Computed values

rhombohedral CsNaClI (space group R3m, No. 160) by LDA => volume 33.8 Å³ per atom
monoclinic Ga₅AlP₅As (space group Cm, No. 8), (001) biaxial strain, ε = -1% by vdW-DF2 (remark: doubtful) => mean electron mass 0.25 electron masses
HfVMoSi6 (space group P2) by PET-MAD-S 1.6 (machine-learned potential) (remark: without LO-TO splitting) => top optical phonon 423 cm⁻¹
B2 MgLu (space group Pm3̄m, No. 221) by r2SCAN => volume 25.7 Å³ per atom [experiment: volume = 25.89 Å³/atom (diffraction)]
FeIr3Sn4 (space group R3) by PBEsol (remark: not the ground state) => energy of formation -0.02 eV per atom
rutile NiF2 (space group P42/mnm) by PBEsol => net moment 0.00 μB per atom
monoclinic silver chromite (space group C2/m, No. 12), (100) biaxial strain, ε = -3% by PBEsol => net moment 0.00 μB per atom
hexagonal germanium carbide (space group P6₃mc, No. 186), same cell size and shape as SiC by PBEsol => mean distance to the nearest neighbour 1.886 Å, mean distance from the Ge site to its 4 nearest neighbours 1.887 Å
monoclinic Si₃CO₈ (space group C2, No. 5) by PBEsol => mean electron mass 0.52 electron masses
rocksalt lithium chloride (space group Fm3̄m, No. 225) by LDA => shear modulus (Hill average) 28.82 GPa, Young's modulus (Hill average) 69.45 GPa, elastic constant C11 81.14 GPa, elastic constant C12 18.25 GPa, elastic constant C44 27.19 GPa [experiment: shear modulus = 19.26 GPa (rock salt, 295 K, Hill average of single-crystal constants, ultrasonic pulse), Young's modulus = 47.97 GPa (NaCl structure, polycrystal, 298 K, Voigt-Reuss-Hill average of single-crystal constants, from single-crystal elastic constants), C11 = 49.4 GPa (rock-salt, single crystal, 298 K), C12 = 23.8 GPa, C44 = 24.6 GPa (rock-salt, single crystal, 298 K)]
antifluorite Li2Te (space group Fm-3m), +1.5% uniaxial strain along [001] by PBE (remark: without LO-TO splitting) => top optical phonon 297 cm⁻¹
sphalerite zinc telluride by LDA => calculated smallest direct gap 1.379 eV [experiment: band gap = 2.3 eV (zincblende)]
monoclinic SnGeSeTe (space group Pm, No. 6), sheared by +3.6% between the [100] and [010] axes by LDA => energy relative to the unstrained cell 4.750 meV/atom, shear stress 1.652 GPa
tetragonal Li₄Na₂HgPb (space group P4/mmm, No. 123), (001) biaxial strain, ε = -0.8% by PBE+D3(BJ)+SOC => density of states within about 0.2 eV of the Fermi level 0.411 states/eV per atom
trigonal Hf₂SSe₂Te (space group P3m1, No. 156), ordering with P3m1 symmetry, 20% of pairs unlike by PBEsol => density of states within about 0.4 eV of the Fermi level 0.199 states/eV per atom
orthorhombic MgPbS₂ (space group Pmmn, No. 59), under uniaxial strain of +2% in the [100] direction by LDA => calculated band gap 1.15 eV
Cd4Rh2HgSi (space group R3m) by optB88-vdW => density of states within about 0.2 eV of the Fermi level 0.410 states/eV per atom
monoclinic InGa₅P₃As₃ (space group Pm, No. 6) by MACE-MPA-0+D3(BJ) (machine-learned potential) => energy of formation -0.33 eV per atom
InGaS2 (space group P63mc) by LDA => mean electron mass 0.14 electron masses
beta′-NbRu, under uniaxial strain of -1% in the [110] direction by PBEsol => density of states within about 0.2 eV of the Fermi level 1.147 states/eV per atom, mean Fermi velocity 4.712 10⁵ m/s, energy relative to the unstrained cell 0.918 meV/atom, uniaxial stress, positive in tension -1.682 GPa
monoclinic InPS₃ (space group C2/m, No. 12), same cell size and shape as AgPS₃ by PBE => calculated band gap 1.21 eV
tetragonal La₃Ti₂RuO₉ (space group P4/mmm, No. 123) by MACE-MPA-0 (machine-learned potential) => volume 12.5 Å³ per atom
ZrTe2I2, sheet, on the lattice of ThTe2I2 by HSE06 => calculated band gap 1.61 eV
tetragonal ZrTiN₂ (space group P4/mmm, No. 123) by PBEsol => bulk modulus 276 GPa